BST50 in No. 99, substitutional N on the O site (N_O) (site 4 of 4), 16.7% N substitution / DFT (r2SCAN) / lattice constant a 3.970 Å / lattice constant c 8.011 Å / mean distance from the doped site to its 2 nearest neighbours 1.969 Å / change in volume per atom 1.471 %
niobium molybdenum sulfide NbMoS4 in No. 187 / PBE+D3(BJ) / lattice constant a 3.224 Å / lattice constant c 11.96 Å
Al4Ga4As7Sb in No. 6 / DFT (PBEsol) / lattice constant a 7.023 Å / lattice constant b 4.053 Å / lattice constant c 13.41 Å
InSbSTe2 in R3m / PBE+D3(BJ) / lattice constant a 4.185 Å / lattice constant c 27.93 Å / density 6.162 g/cm³ / mean distance to the nearest neighbour 2.856 Å / mean spacing of the layers 9.308 Å
tantalum tungsten silicide TaWSi4 in No. 12, substitutional Nb on the W site (Nb_W), 25% Nb substitution / DFT (r2SCAN) / lattice constant a 8.643 Å / lattice constant b 3.249 Å / lattice constant c 6.502 Å / mean distance from the doped site to its 10 nearest neighbours 2.663 Å / change in volume per atom 1.057 %
Pd2Te2SeS in P3m1 / PBE+D3(BJ) / lattice constant a 3.869 Å / lattice constant c 19.18 Å
SnGeSSe in No. 6 / r2SCAN+rVV10 / lattice constant a 4.525 Å / lattice constant b 3.869 Å / lattice constant c 11.08 Å
Ga2InAsSb2 in No. 156 / DFT (PBEsol) / lattice constant a 4.316 Å / lattice constant c 10.63 Å
WTiSe2Te2 in P-6m2, P substituting for Se, 25% P / rev-vdW-DF2 / lattice constant a 3.447 Å / lattice constant c 13.39 Å / mean distance from the doped site to its 3 nearest neighbours 2.434 Å / change in volume per atom -1.914 %
Cu2TeSe in P3m1, Cl substituting for Se (site 3 of 3), 16.7% Cl / DFT (LDA) / lattice constant a 3.925 Å / lattice constant c 18.52 Å / mean distance from the doped site to its 4 nearest neighbours 2.589 Å / change in volume per atom 1.858 %
rocksalt niobium(IV) carbide / DFT (PBEsol) / lattice constant a 4.448 Å [experiment: a = 4.47 Å (face centered cubic)]
scandium indium aluminum oxide ScIn2AlO6 in No. 146, substitutional Ga on the Al site (Ga_Al), 1/4 substitution / DFT (PBE) / lattice constant a 5.344 Å / lattice constant c 14.22 Å / mean distance from the doped site to its 6 nearest neighbours 2.033 Å / change in volume per atom 0.983 %
FeMn intermetallic in No. 123 / DFT (PBEsol) (remark: doubtful) / lattice constant a 2.434 Å / lattice constant c 3.444 Å / density 9.017 g/cm³ / mean distance to the nearest neighbour 2.434 Å / shortest distance between two atoms 2.434 Å
GeSi5N8 in No. 6, substitutional S on the N site (S_N) (site 5 of 8), 1/16 substitution / DFT (PBEsol) / lattice constant a 7.868 Å / lattice constant b 3.002 Å / lattice constant c 7.732 Å / mean distance from the doped site to its 3 nearest neighbours 2.176 Å / change in volume per atom 4.201 %
Sc3InAlN5 in Cm / DFT (PBEsol) / lattice constant a 9.892 Å / lattice constant b 4.461 Å / lattice constant c 6.959 Å / density 5.274 g/cm³ / mean distance to the nearest neighbour 2.131 Å / β of the conventional cell 134.7 °
magnesium cobalt oxide Mg4CoO5 in No. 166, substitutional N on the O site (N_O) (site 1 of 3), 6.67% N substitution / DFT (PBEsol) / lattice constant a 2.969 Å / lattice constant c 36.49 Å / mean distance from the doped site to its 6 nearest neighbours 2.035 Å / change in volume per atom 0.343 %
zinc-blende InAs in F-43m, Pb substituting for In, 25% Pb / DFT (PBEsol) / lattice constant a 6.204 Å / mean distance from the doped site to its 4 nearest neighbours 2.780 Å / change in volume per atom 5.658 %
cobalt nickel silicide CoNi3Si8 in No. 65, substitutional Ge on the Si site (Ge_Si) (next to 2 Co, 2 Ni and 6 Si), 1/16 substitution / DFT (PBEsol) / lattice constant a 7.611 Å / lattice constant b 10.74 Å / lattice constant c 3.801 Å / mean distance from the doped site to its 10 nearest neighbours 2.556 Å / change in volume per atom 1.145 %
SnGeSTe in No. 160 / DFT (PBE) / lattice constant a 4.172 Å / lattice constant c 21.46 Å
W2GeSi3 in No. 38 / DFT (PBE) / lattice constant a 4.606 Å / lattice constant b 4.610 Å / lattice constant c 7.970 Å
kesterite CZTSe in No. 82 / DFT (PBEsol) / lattice constant a 5.672 Å / lattice constant c 11.30 Å [experiment: a = 5.688, c = 11.338 Å (XRD)]
NiSi in Pmmn / DFT (PBE) / lattice constant a 3.022 Å / lattice constant b 3.292 Å / lattice constant c 4.718 Å / density 6.141 g/cm³ / mean distance to the nearest neighbour 2.357 Å / shortest distance between two atoms 2.357 Å [experiment: a = 3.021 Å (synchrotron powder XRD, on the paper's own axes); NiSi (B31 (MnP type), Pnma): density = 5.86 g/cm³]
silicon carbide in No. 119, substitutional B on the C site (B_C), +1% biaxial strain in the (001) plane, 1/16 doping / DFT (PBE) / lattice constant a 3.133 Å / lattice constant c 4.375 Å / mean distance from the doped site to its 4 nearest neighbours 1.956 Å / change in volume per atom 0.693 %
CoNi in P-6m2 / DFT (PBEsol) / lattice constant a 2.453 Å / lattice constant c 3.988 Å / density 9.400 g/cm³ / mean distance to the nearest neighbour 2.446 Å / shortest distance between two atoms 2.446 Å
W4MoS10 in Cm / PBE+D3(BJ) / lattice constant a 12.20 Å / lattice constant b 3.157 Å / lattice constant c 14.11 Å / density 7.348 g/cm³ / mean distance to the nearest neighbour 2.405 Å / β of the conventional cell 106.7 °
Ga2In2PAs3 in No. 160 / DFT (PBEsol) / lattice constant a 4.119 Å / lattice constant c 40.45 Å
Bi2Sb4Te9 in No. 12 / PBE+D3(BJ) / lattice constant a 20.17 Å / lattice constant b 4.309 Å / lattice constant c 14.13 Å / density 7.056 g/cm³ / mean distance to the nearest neighbour 3.039 Å / β of the conventional cell 128.1 °
gallium aluminum phosphide GaAl2P3 in No. 119 / DFT (PBEsol) / lattice constant a 3.862 Å / lattice constant c 16.37 Å / density 2.946 g/cm³ / mean distance to the nearest neighbour 2.363 Å / mean distance from Ga to its 4 nearest neighbours 2.361 Å
strontium hafnium tin oxide Sr2HfSnO6 in No. 12, substitutional F on the O site (F_O) (3-fold site), 16.7% F substitution / DFT (r2SCAN) / lattice constant a 10.43 Å / lattice constant b 5.851 Å / lattice constant c 5.858 Å / mean distance from the doped site to its 2 nearest neighbours 2.307 Å / change in volume per atom 9.133 %
SnSi4Ge5 in No. 8, substitutional Sb on the Si site (Sb_Si) (site 1 of 4), 1/12 substitution / DFT (PBEsol) (remark: doubtful) / lattice constant a 13.30 Å / lattice constant c 9.811 Å
alpha-cristobalite germanium oxide in No. 92, substitutional Al on the Ge site (Al_Ge), 1/8 substitution / DFT (PBE) / lattice constant a 5.154 Å / lattice constant c 7.271 Å / mean distance from the doped site to its 4 nearest neighbours 1.770 Å / change in volume per atom 2.327 %
CdSiN2 in No. 160, substitutional Ag on the Cd site (Ag_Cd), 1/7 substitution / DFT (PBE) / lattice constant a 3.129 Å / lattice constant c 17.51 Å / mean distance from the doped site to its 4 nearest neighbours 2.235 Å / change in volume per atom -1.432 %